DFT results

| Formula | Symmetry | Case | Functional | Result | expt. |
|---|---|---|---|---|---|
| Lu3YN4 | P4/mmm | - | r²SCAN | ρ 10.19 g cm⁻³; ΔE vs. competing phases 10 meV per atom; crystal binding energy relative to isolated atoms 6.56 eV per atom | - |
| BaNiSb2 | Cccm | - | GGA-PBE | formation enthalpy -0.58 eV per atom | - |
| double perovskite LiLa2IrO6 | - | - | r²SCAN | ρ 7.72 g cm⁻³; ΔE vs. competing phases -38 meV per atom; crystal binding energy relative to isolated atoms 5.94 eV per atom | - |
| ilmenite NaBiO3 | R-3 | (0001) surface, against: water | r2SCAN+rVV10 | semi-local DFT ionization potential (IP) 6.07 eV; CBM depth below vacuum (semi-local functional) 4.35 eV | - |
| VTcOsP | I-4 | - | r²SCAN | bulk modulus B0 286 GPa | - |
| Fe2Sc3Al3O12 | #230 | - | r2SCAN+U | net magnetic moment μ 0.00 μB per atom | - |
| Hg3AsSe4Cl | #186 | - | rev-vdW-DF2 | average volume per atom 27.2 A^3/atom | - |
| Cs2MnTe2 | #72 | - | HSE | theoretical direct gap Eg^dir 3.35 eV | - |
| LiOsO3 | #155 | - | r²SCAN | largest atomic magnetic moment 0.95 Bohr magnetons; μ0M 0.00 T; FM stabilisation energy against the most favourable competing order -176 meV per magnetic atom | - |
| BaLa2ThO6 | #11 | - | r²SCAN | formation enthalpy -3.57 eV per atom | - |
| Fe2Co4BeAs | #123 | - | r²SCAN | net magnetic moment μ 1.38 μB per atom | - |
| AlSbOF4 | #9 | - | HSE | theoretical direct gap Eg^dir 5.02 eV | - |
| CsI·2H2O | P4mm | - | r2SCAN+rVV10 | ρ 3.21 g cm⁻³; ΔE vs. competing phases 32 meV per atom; crystal binding energy relative to isolated atoms 3.38 eV per atom | - |
| KCuZrTe3 | #63 | - | r2SCAN+rVV10 | ρ 5.53 g cm⁻³; ΔE vs. competing phases -31 meV per atom; crystal binding energy relative to isolated atoms 4.04 eV per atom; DOS at EF 0.05 per eV per atom | - |
| K2TiF6 | #164 | - | r2SCAN+U | net magnetic moment μ 0.00 μB per atom | - |
| MgAl2S4 | #122 | - | r²SCAN | theoretical bandgap energy 3.46 eV | MgAl2S4 (Pnma): band gap 4.14 eV (single crystal, 300 K, optical energy gap) |